Calculated properties

| crystal | symmetry | system | measured | theory | remark | result |
|---|---|---|---|---|---|---|
| IrSi (iridium monosilicide) | Pm-3m, no. 221 | - | - | SevenNet-0 (machine-learned potential) | doubtful: the cell is unstable against strain in DFT | longitudinal speed of sound in a polycrystal 4.938 km/s; transverse speed of sound in a polycrystal 1.489 km/s; elastic Debye temperature 212.6 K |
| anatase titania | I41/amd, no. 141 | -3% (100) biaxial strain, out-of-plane dimension fixed | unstrained TiO2 (anatase, I41/amd): smallest direct gap = 3.98 eV (experiment quoted from earlier work) | GGA-PBEsol | - | computed smallest direct gap 2.525 eV |
| S7 Sn4 Te1 | P3m1, no. 156 | (0001) in-plane biaxial strain of +3% | - | PBE+D3(BJ) | - | computed band gap 0.0 eV |
| CsRbSnI6 (cesium rubidium tin iodide) | F-43m, no. 216 | +1.5% uniaxial strain parallel to [111] | - | PET-OMAD-S+D3(BJ) (machine-learned potential) | - | volume 39 Å³ per atom |
| RbKNb2O6 (rubidium potassium niobium oxide) | P4/mmm, no. 123 | - | - | GGA-PBEsol | - | bulk modulus 189 GPa |
| double perovskite Cs2AgInF6 | - | +1.5% uniaxial strain parallel to [001] | - | r²SCAN | - | volume 19 Å³ per atom |
| SiGe | Cm | +3% biaxial strain in the (001) plane | - | CHGNet 0.3.0 (machine-learned potential) | - | volume 23 Å³ per atom |
| Hf1 Nb1 O8 V1 Zr1 | I-4, no. 82 | pressure: 1.5 GPa | - | HSEsol | - | net moment 0.2 μB per atom |
| InAuO | P4/mmm | - | - | SevenNet-l3i5 (machine-learned potential) | - | energy of formation 0.0 eV per atom |
| H2 Hg2 O5 Si1 | Imm2, no. 44 | - | - | GGA-PBEsol | - | hole mass (harmonic mean over directions) 2.068 m_e |
| Ag4In2SnSb (silver indium tin antimonide) | Pmm2, no. 25 | - | - | PBE+D3 | - | volume 22 Å³ per atom |
| intermetallic NiAl2 | P-3m1, no. 164 | +1.5% (0001) biaxial strain, out-of-plane dimension fixed | - | r²SCAN | doubtful | mean Fermi velocity 6.058 10⁵ m/s |
| Al1 Ga1 P1 Sb1 | Pmm2, no. 25 | (010) in-plane biaxial strain of -2% | - | r²SCAN | - | computed smallest direct gap 0.703 eV |
| ScAl2GaO6 (scandium aluminum gallium oxide) | R3, no. 146 | - | - | r²SCAN | - | lattice constant a 4.953 Å; lattice constant c 13.52 Å; density 4.591 g/cm³; mean distance to the nearest neighbour 1.898 Å |
| Na2HgI4 (sodium mercury iodide) | I-4, no. 82 | - | - | GGA-PBE | doubtful | hole mass (harmonic mean over directions) 1.137 m_e |
| Tl5RbCl5Br | Pmmm | -2.4% biaxial strain in the (001) plane | - | PET-OMat-S (machine-learned potential) | - | volume 35 Å³ per atom |
| Ba2HfPbO6 (barium hafnium lead oxide) | P4/mmm, no. 123 | - | - | GGA-PBEsol | - | mean electron mass 0.19 electron masses |
| intermetallic KSn2 | Fd-3m, no. 227 | - | - | TPSS | doubtful | density of states within about 0.2 eV of the Fermi level 0.941 states/eV per atom |
| Pb3 Se1 Sn1 Te3 | P4/mmm, no. 123 | ε = +1% along [110], all other strain components zero | - | PET-OMAD-S (machine-learned potential) | - | energy relative to the unstrained cell 1.078 meV/atom; uniaxial stress, positive in tension 1.071 GPa |
| WMoTe4 (tungsten molybdenum telluride) | P-3m1, no. 164 | - | - | HSE06@PBE | - | computed band gap 1.1 eV |
| TlI | - | sheet, +1% biaxial strain in its plane | - | r²SCAN | - | mean electron mass 0.27 electron masses |
| In2GaAs2Sb | Imm2 | - | - | MACE-MPA-0 (machine-learned potential) | - | volume 30 Å³ per atom |
| Ge1 S4 Si1 | I-4, no. 82 | - | - | SevenNet-l3i5 (machine-learned potential) | - | volume 24 Å³ per atom |
| Sn3Si5 (tin silicide) | Cm, no. 8 | -3.6% uniaxial strain parallel to [100] | - | LDA | - | longest distance from Sn to its first shell of neighbours 2.710 Å; mean transverse strain 0.812 % |
| HfTi3O8 | P2 | - | - | r2SCAN0 | - | computed smallest direct gap 5.288 eV |
| orthorhombic perovskite rubidium niobate | - | -4.5% (001) biaxial strain, out-of-plane dimension fixed | - | HSE | - | computed band gap 3.4 eV |
| MgSiO3 (magnesium metasilicate) | R3c, no. 161 | +2.4% (0001) biaxial strain, out-of-plane dimension fixed | unstrained MgSiO3 (Pbca): electronic permittivity = 2.76 (along a, 60 K, polarised infrared reflectance); unstrained MgSiO3 (clinoenstatite): refractive index = 1.654 (at 589 nm, single value for biaxial crystal); unstrained MgSiO3 (enstatite, Pbca): size of the birefringence = 0.009 (single crystal, at 589 nm, natural mineral, gamma minus alpha) | GGA-PBE | - | lowest optical phonon at the zone centre (negative if imaginary) 253.1 cm⁻¹; mean electronic relative permittivity 3.470; long-wavelength refractive index (mean over directions) 1.863; birefringence (extraordinary less ordinary index) 0.000 |
| zinc-blende CdS | F-43m | - | band gap = 2.42 eV (sphalerite, 298 K) | PBE0 | - | computed band gap 2.7 eV |
| intermetallic CoPdSn4 | P4/mmm, no. 123 | - | - | MACE-MPA-0 (machine-learned potential) | - | elastic constant C44 21.73 GPa; Poisson's ratio (Hill average) 0.343; longitudinal speed of sound in a polycrystal 3.786 km/s; transverse speed of sound in a polycrystal 1.851 km/s; elastic Debye temperature 221.6 K |
| Bi2Ga2Al2Se9 | Pbam | - | - | mBJ | - | mean electron mass 0.20 electron masses |
| SnGe (tin germanide) | F-43m, no. 216 | - | - | r²SCAN | doubtful: it includes the strain energy of another functional's geometry | energy of formation 0.0 eV per atom |
| TiTaNbN3 | Pmm2 | -1% uniaxial strain along [001] | - | LDA | - | density of states within about 0.4 eV of the Fermi level 0.430 states/eV per atom |